Formula & Symmetry & System & Method & Remark & Result & lab value \\
\hline
AgGaP2Se6 & P-31c & - & r2SCAN+D3(BJ) & - & lattice parameter a 6.365 Å; lattice parameter c 13.37 Å & a = 6.375, c = 13.32 Å (diffraction) \\
In$_{7}$P$_{2}$As$_{2}$Sb$_{3}$ & R3m & gallium replacing indium (GaIn) (site 6 of 7), 3.57% Ga & DFT-HSE06 & - & theoretical highest occupied to lowest unoccupied eigenvalue gap 0.000 eV & - \\
ordered Mg$_{0.25}$Zn$_{0.75}$Te & P3m1 & (11$\bar{2}$0) facet, 4.3 Å film & GAM & - & electron affinity 2.97 eV & - \\
PtRu$_{2}$W & P4/mmm & neutral ruthenium on the platinum site (RuPt), 32-atom cell & DFT-r2SCAN & - & mean outward displacement of first-shell atoms from the defect site -0.018 Å; maximum atomic displacement in the host lattice 0.047 Å & - \\
Mo$_{3}$W$_{2}$S$_{2}$Se$_{8}$ & - & tantalum replacing tungsten (TaW) (next to 6 Se) in a sheet, 25% Ta & DFT-HSE06 & - & WF 5.65 eV & - \\
MoO3-II & P21/m & Zn substituting for Mo, 12.5% Zn & DFT-HSE06 & doubtful & theoretical widest band gap in the vicinity of the Fermi level 1.538 eV & undoped MoO3 (α): band gap = 3.0 eV (approximate, reported values vary from 2.7 to 3.2 eV) \\
In$_{4}$ZnCdO$_{8}$ & R3m & neutral cadmium on the zinc site (CdZn), 56-atom cell, from the pure elements & DFT-r2SCAN & - & ΔE$_{f}$ 0.67 eV & - \\
Nb$_{4}$SrLi$_{3}$O$_{12}$ & Im$\bar{3}$ & sulfur replacing oxygen (SO), 1 in 24 & DFT-r2SCAN & - & lattice parameter a 7.747 Å; average distance from the dopant site to its 3 nearest neighbors 2.342 Å; per-atom volume change ΔV/V$_{0}$ 3.914 % & - \\